DFT results

| formula | space group | system | expt. | theory | remark | result |
|---|---|---|---|---|---|---|
| 2H-YCuO$_{2}$ | P6$_{3}$/mmc | -4.5% equibiaxial strain in (0001), other strain components zero | - | G0W0+BSE | - | exciton binding energy (lowest direct state) 0.706 eV; onset of the high-absorption region (α ≥ 10/μm) 2.965 eV; spectral reflectance at 589 nm 20.23 %; RI at 589 nm 2.635 |
| intermetallic Sr$_{2}$AgBi | Fm$\bar{3}$m | - | - | r2SCAN | - | V/N 32.3 Å³ per atom |
| strontium rhodium bromide SrRhBr$_{6}$ | R$\bar{3}$m | - | - | PBEsol+DMFT | - | largest paramagnetic-state d-shell local moment at long times 0.653 μ_B; instantaneous d-shell moment (maximum over sites) 1.371 μ_B |
| lanthanum gallium oxide LaGaO$_{3}$ | Pm$\bar{3}$m | - | - | HSE06 | - | onset of the high-absorption region (α ≥ 10/μm) 5.551 eV; spectral reflectance at 589 nm 12.83 %; RI at 589 nm 2.116; imaginary part of the refractive index at 589 nm 0.000; RI at 193 nm 2.820; imaginary part of the refractive index at 193 nm 0.798 |
| intermetallic Zr$_{5}$In$_{3}$ | Cmmm | - | - | PET-OMAD-S (machine-learned potential) | - | bulk modulus K 95 GPa |
| Sn3Si2GeN8 | Cm | at 10 GPa | - | PBEsol | - | orientationally averaged effective hole mass (harmonic average) 0.699 m_0 |
| SiO$_{2}$ | P1 | - | SiO2 (P42/mnm): optical gap = 8.75 eV (single crystal, 290 K, optical absorption threshold) | PBEsol | doubtful: it relaxed to a cell whose proportions differ from the given one's by over 8% | theoretical direct band gap 5.758 eV |
| trigonal Zn2EuSb2 | P-3m1 | - | band gap = 0.45 eV (295 K) | HSE06 | - | theoretical band gap 0.00 eV |
| Ge$_{2}$PbC$_{2}$ | Ima2 | - | - | r2SCAN | - | V/N 17.5 Å³ per atom |
| CO2 | P42/mnm | - | CO2 (Pa-3): volume = 14.82 Å³/atom (150 K, diffraction) | HSE06+D3 | doubtful: two programs disagree under rVV10 | V/N 15.1 Å³ per atom |
| intermetallic OsNi$_{4}$ | Immm | - | - | vdW-DF2 | - | V/N 12.5 Å³ per atom |
| nickel zirconium oxide NiZrO$_{3}$ | R$\bar{3}$ | - | - | SCAN | doubtful: it includes the strain energy of another functional's geometry | heat of formation -2.72 eV per atom |
| CsAcSe2 | P63/mmc | on the lattice of CsAcTe2 | - | HSE06 | - | theoretical band gap 3.00 eV |
| intermetallic CoIn$_{2}$ | Fddd | at 7.5 GPa | - | vdW-DF-cx | - | theoretical band gap 0.00 eV |
| VMoP2 | P-3m1 | - | - | PET-MAD-S 1.6 (machine-learned potential) | - | heat of formation -0.80 eV per atom |
| palladium sulfide PdS | P6$_{3}$/mmc | (0001) biaxial strain, ε = -1% | - | PBEsol | - | ε$_{zz}$ (z normal to the (0001) plane) 1.159 % |
| NaLiRaSnSe$_{4}$ | I$\bar{4}$ | -2.4% equibiaxial strain in (001), other strain components zero | - | PET-MAD-S 1.6 (machine-learned potential) | - | total energy per atom referenced to zero strain 8.937 meV per atom; mean biaxial stress (tension positive) -2.119 GPa |
| C$_{5}$BCl$_{2}$MnO$_{5}$ | Fdd2 | - | volume = 17.30 Å³/atom (173 K, diffraction) | optB88-vdW | - | V/N 15.2 Å³ per atom |
| intermetallic V$_{5}$Cr$_{4}$ | I4/mmm | - | - | r2SCAN | - | V/N 12.3 Å³ per atom |
| ZrGe2 | I4/mmm | - | - | PET-OMAD-S (machine-learned potential) | - | heat of formation -0.46 eV per atom |
| molybdenum manganese tin carbide Mo$_{3}$MnSn$_{2}$C$_{2}$ | P3m1 | - | - | BEEF-vdW | doubtful: it includes the strain energy of another functional's geometry | heat of formation 0.03 eV per atom |
| niobium nickel platinum silicide Nb$_{4}$Ni$_{3}$PtSi$_{8}$ | I$\bar{4}$2m | - | - | PET-OMat-S (machine-learned potential) | - | heat of formation -0.55 eV per atom |
| Ca2PdPtAu2Al4 | Amm2 | - | - | r2SCAN | - | electronic DOS in a window of about ±0.2 eV centered on the Fermi energy 0.472 states/eV per atom |
| Sr$_{2}$YBiO$_{2}$Te$_{3}$ | Cm | (001) biaxial strain, ε = -2.4% | - | PBEsol | - | electron band mass 0.54 m_0 |
| Cu$_{2}$BrI | - | isolated sheet | - | HSEsol | doubtful | conduction band minimum below the vacuum level 3.11 eV |
| Na$_{2}$SeCl$_{2}$Br$_{4}$ | I4/m | - | - | WC | doubtful: it includes the strain energy of another functional's geometry | heat of formation -0.96 eV per atom |
| ZrNbAg12Sb2 | I4/mmm | - | - | PBEsol | - | softest optical mode frequency at q = 0 (negative if unstable) 42.75 cm⁻¹ |
| barium lanthanum manganese sulfide BaLaMn$_{2}$S$_{5}$ | P4/mmm | at 2 GPa | - | PBEsol+DMFT | - | largest paramagnetic-state d-shell local moment at long times 3.773 μ_B; instantaneous d-shell moment (maximum over sites) 3.910 μ_B |
| FeCN2 | P-6m2 | - | - | OFR2 | - | electronic DOS in a window of about ±0.4 eV centered on the Fermi energy 0.404 states/eV per atom; maximum local spin moment 3.324 μ_B |
| Sb$_{4}$S$_{3}$Se$_{2}$Te | P3m1 | -1.5% [1$\bar{1}$00] uniaxial strain | - | HSE06+D3 | - | V/N 26.8 Å³ per atom |
| Ni4Au2CuAgPb8 | C2/m | - | - | r2SCAN | - | electronic DOS in a window of about ±0.4 eV centered on the Fermi energy 0.543 states/eV per atom |
| CeIrAl4Sn2 | P4/mmm | - | - | HSE06 | doubtful: it includes the strain energy of another functional's geometry | heat of formation -0.67 eV per atom |